1. hexagonal AlCu(112̄0) surface [P6̄m2], thickness t = 11.0 Å: DFT (LDA) (remark: doubtful: it includes the strain energy of another functional's geometry) E_surf 1.25 J m⁻²
2. tetragonal ordered BiGa₀.₅Al₀.₅Sb₂ [I4̄2m]: DFT-PBEsol density of states N(E) averaged over approximately E_F ± 0.4 eV 0.378 states/eV per atom
3. Co5ZnO8 [F-43m]: DFT-PBEsol net spin moment 0.21 μB/atom
4. BiSbTe₃, neutral Bi-on-Sb antisite defect (Bi_Sb) in a sheet, 20-site supercell, all Δμ = 0 relative to the elemental phases: PET-OMAD-S (machine-learned potential) E_f -0.27 eV
5. cubic ordered AlAs₀.₇₅P₀.₂₅ [P4̄3m]: DFT-PBE K_0 71 GPa
6. NiCu [Pm-3m], (110) surface, 11.8 Å film: DFT-PBEsol largest atomic spin magnetic moment 0.365 Bohr magnetons
7. CdTe(110) surface, thickness t = 4.7 Å: revPBE (remark: doubtful: it includes the strain energy of another functional's geometry) E_surf 0.16 J m⁻²
8. zinc-blende Sn₀.₅Ge₀.₅(110) surface, slab thickness 10.8 Å, H-passivated: DFT-PBEsol VBM depth below vacuum 4.40 eV
9. cubic antiperovskite Ca3GeO [Pm-3m]: MACE-MPA-0 (machine-learned potential) volume per atom 21.9 Å3/atom; vs observed: volume 21.14 Å³/atom (diffraction)
10. monoclinic ordered Sn₀.₅Ge₁.₅SiN₄ [Pm], neutral Sn-on-Si antisite defect (Sn_Si) (site 2 of 2), 42-atom supercell: HSE03 calculated widest band gap in the vicinity of the Fermi level 3.339 eV, calculated E_gap (HOMO-LUMO) 3.339 eV
11. rutile VO2 [P42/mnm], (100) surface, 9.2 Å film: DFT-PBE E_surf 0.46 J m⁻²
12. cubic ordered Ta₀.₂₅Nb₀.₇₅C [Pm3̄m]: DFT-PBEsol (remark: doubtful) density of states N(E) averaged over approximately E_F ± 0.4 eV 0.351 states/eV per atom
13. ZrRuP [P31m]: DFT-r2SCAN density of states N(E) averaged over approximately E_F ± 0.4 eV 0.488 states/eV per atom
14. simple cubic Ge [Pm-3m]: RPBE density of states N(E) averaged over approximately E_F ± 0.4 eV 0.502 states/eV per atom
15. AgAu₂, slab cut parallel to the (0001) plane, ≈14-Å-thick layer, film plane {111} in the underlying cubic frame, outermost Au exchanged for Ni: DFT (LDA) density of states N(E) averaged over approximately E_F ± 0.2 eV 1.314 states/eV per atom, spin polarization near E_F -74.04 %, largest atomic spin magnetic moment 0.548 Bohr magnetons
16. rhombohedral ordered Hg₀.₅Zn₀.₅S₀.₅Se₀.₅ [R3m]: DFT-PBE (remark: doubtful: the gap is so narrow that the bands may be inverted) effective mass of electrons 0.03 mₑ
17. tetragonal AsCdPt₅ [P4/mmm]: DFT-PBE (remark: doubtful) density of states N(E) averaged over approximately E_F ± 0.4 eV 0.426 states/eV per atom
18. trigonal CHfNNb(112̄0) surface [P3m1], thickness t = 4.6 Å: DFT-PBEsol calculated energy band gap 0.00 eV
19. orthorhombic ordered Sn₀.₅Si₀.₅O₂ [Pmmm]: SevenNet-0 (machine-learned potential) K_0 219 GPa
20. Sc2Sb2SeTe5 [Cm], (010) surface, 4.0 Å film: DFT-PBE (remark: doubtful: it includes the strain energy of another functional's geometry) E_surf 0.19 J m⁻²
21. tetragonal ordered Sn₀.₂Si₀.₈C [I4̄]: DFT-HSE06 calculated widest band gap in the vicinity of the Fermi level 2.495 eV, calculated E_gap (HOMO-LUMO) 2.495 eV
22. delta-Ni₂Si: DFT-PBE (remark: doubtful: it includes the strain energy of another functional's geometry) ΔE_f -0.52 eV/atom; vs observed: formation enthalpy -132 kJ/mol, or -0.455 eV/atom (anti-PbCl2 type, low-temperature form, 298 K)
23. W4Se5Te3 [P1], neutral Se vacancy (site 3 of 5), 24-atom cell, from the pure elements: PET-MAD-S 1.6 (machine-learned potential) (remark: doubtful: it includes the strain energy of another functional's geometry) E_f 3.52 eV
24. tetragonal O₃W(100) surface [P4/ncc], thickness t = 7.9 Å: PET-OMat-S (machine-learned potential) (remark: doubtful) E_surf 0.92 J m⁻²